Computed values

formula & symmetry & case & experiment & method & remark & result \\
\hline
Cl6 Li1 Rb2 Sb1 (331) & Fm3̄m & - & - & r2SCAN meta-GGA & perhaps lowered by a distortion & surface energy 0.2 J/m2 \\
Ti3ZnN & Pm-3m & - & - & r2SCAN meta-GGA & - & magnetic moment 0.0 μ_B/atom \\
WO₃ (tungsten oxide) & P4/nmm & - & WO3 (P21/c): formation enthalpy -201.45 kcal/mol (298 K, yellow form) & HSE06 hybrid DFT & - & ΔEf -2.1 eV atom⁻¹ \\
Y₅Mo₂O₁₂ (yttrium molybdenum oxide) & C2/m & - & - & r2SCAN, quasi-harmonic to first order & - & mean linear thermal expansion coefficient at 300 K from r2SCAN 7.0 ppm/K; mean linear CTE (300–1000 K, r2SCAN) 8.2 ppm/K; r2SCAN Grüneisen parameter γ at 300 K 1.43; thermal pressure coefficient αK_T at 300 K calculated with r²SCAN 3.52 MPa/K \\
AgCd₂AlTe₄ (silver cadmium aluminum telluride) & I4̄2m & - & - & r2SCAN+rVV10 & - & ΔEf -0.5 eV atom⁻¹ \\
magnesite (MgCO₃) & - & - & bulk modulus 103 GPa (magnesite) & r2SCAN meta-GGA & - & compression modulus 117 GPa \\
K2NiF4-type K₂MgF₄ & - & - & - & diffusion Monte Carlo on cohesion (with LDA's fixed nodes, against r2SCAN) & - & diffusion Monte Carlo correction to the cohesive energy -0.04 eV atom⁻¹ \\
Sc₅Ru₃ intermetallic & P6₃/mcm & - & - & DFT (PBEsol) & - & compression modulus 107 GPa \\
perovskite CaHfS₃ & - & - & - & r2SCAN meta-GGA & - & volume per atom 22 A^3/atom \\
Lu₃Fe₂Si₃ (lutetium iron silicide) & Cmcm & - & - & r2SCAN meta-GGA & - & compression modulus 103 GPa \\
FeSe₂ (iron selenide) & Pbca & - & - & r2SCAN meta-GGA & - & calculated direct gap Eg^dir 0.95 eV \\
Cs₂CuF₆ (cesium copper fluoride) & I4/mmm & - & - & r2SCAN meta-GGA & - & ε at σ_max in tension 24 %; ideal strength in ⟨100⟩ tension 2.69 GPa \\
SrDy2O4 & Pnma & (302) surface & - & r2SCAN meta-GGA & - & surface energy 1.3 J/m2 \\
FeRh₄Al₅ intermetallic & P4/mmm & - & - & PBEsol+DMFT at 600 K with a fixed double counting & - & proportion of states on the magnetic ions at the poorer edge of the DMFT band gap, defined as 0 if the gap is absent or set by a broad band 0.00 % \\
rhombohedral Sb & - & - & volume 30.21 Å³/atom (299 K, diffraction) & rev-vdW-DF2 & - & volume per atom 31 A^3/atom \\
ordered PbSe₀.₅S₀.₅ & R3̄m & - & PbSe0.5S0.5 (alloy, Fm-3m): band gap 0.33 eV (300 K) & HSE06 hybrid DFT & - & calculated direct gap Eg^dir 0.76 eV \\
Fe₃O₄ (iron oxide) & Cmcm & - & - & r2SCAN+U & - & stabilisation energy of the lowest-energy order found (collinear or non-collinear) with respect to the candidate's own magnetic order 0.6 meV per magnetic atom; energy lowering due to spin noncollinearity with the structure frozen 0.6 meV per magnetic atom; angle between moments on the nearest non-collinearly aligned neighbours 32 deg; stabilisation energy of non-collinear magnetic order with respect to the lowest-energy collinear order 0.6 meV per magnetic atom; energy gain of noncoplanar order over the lowest coplanar or collinear state 0.0 meV per magnetic atom; stabilization energy of the lowest collinear or noncollinear state relative to the ferromagnet 107 meV per magnetic atom \\
ordered Mg₀.₂₅Cd₀.₇₅S & P4̄3m & - & - & r2SCAN meta-GGA & - & crystal density 4.11 g/cc; energy relative to competing phases 11 meV/atom \\
Hf₃GaC (hafnium gallium carbide) & Cmcm & - & - & r2SCAN meta-GGA & - & magnetic moment 0.0 μ_B/atom \\
Cu2 Ge1 S3 Te1 Zn1 & Cm & - & - & the RPA on the volume (on r2SCAN's orbitals) & - & V_RPA 20.57 A^3/atom \\
CaCu₂S₂ (calcium copper sulfide) & P3̄m1 & - & - & r2SCAN meta-GGA & - & modulus of elasticity in shear 38 GPa; Young's modulus 98 GPa \\
Fe₂MnGa intermetallic & Immm & (010) facet & - & r2SCAN meta-GGA & - & surface energy 1.8 J/m2 \\
Fe₃B₂ (iron boride) & P4/mbm & - & - & revTPSS & the magnetic order is undecided & largest local moment 2.15 μB; saturation magnetization 1.66 T; magnitude of the spin polarization at the Fermi level 18 % \\
zircon-type ScPO4 & I41/amd & - & - & r2SCAN meta-GGA & - & ΔEf -3.2 eV atom⁻¹ \\
Ni6(P3O10)(P2O7)2 & P21/m & - & - & r2SCAN+U & the magnetic order is undecided & magnetic moment 0.3 μ_B/atom \\
ZnMoN2 & P63mc & - & - & r2SCAN meta-GGA & - & compression modulus 259 GPa \\
Zn₃MnS₄ (zinc manganese sulfide) & P4̄m2 & (201) facet & - & r2SCAN meta-GGA & may be polar & surface energy 0.7 J/m2 \\
stannite CuZn2InS4 & I-42m & - & - & derived from AFQMC on cohesion (with the RPA's size correction) & - & correlation component E_coh^corr of the cohesive energy 1.44 eV atom⁻¹ \\
NbFe intermetallic & R3̄m & - & - & r2SCAN meta-GGA & - & magnetic moment 0.0 μ_B/atom \\
Ca₂AgGe₂ (calcium silver germanide) & C2/m & - & - & r2SCAN meta-GGA & - & volume per atom 23 A^3/atom \\
Ti₂Ta₂NbC₅ (titanium tantalum niobium carbide) & C2/m & - & - & r2SCAN meta-GGA & - & compression modulus 304 GPa \\
MgNi₂O₃ (magnesium nickel oxide) & I4/mmm & - & - & r2SCAN meta-GGA & - & largest local moment 1.58 μB; saturation magnetization 0.00 T; energy by which FM order is favored over the best competing order -149 meV per magnetic atom \\